| compound | symmetry | functional | remark | result | lab value |
|---|---|---|---|---|---|
| B33 ZrNi | Cmcm | r2SCAN+D3 | - | atomic volume 16.3 A^3/atom | volume 16.65 Å³/atom (diffraction) |
| NaBa<sub>4</sub>Sb<sub>3</sub>O<sub>12</sub> | Im-3m | revPBE+D3 | of the electrons alone, at long wavelengths | index of refraction 2.09; double refraction 0.000 | - |